{"formula": "layered LiCoO₂", "measured": "formation enthalpy = -678.1 kJ/mol (powder, 298 K, high-temperature oxide melt drop solution calorimetry)", "xc": "LAK", "energy of formation [eV per atom]": -1.8}
{"formula": "α-Dy₂S₃", "xc": "PBE+D3", "energy of formation [eV per atom]": -2.2}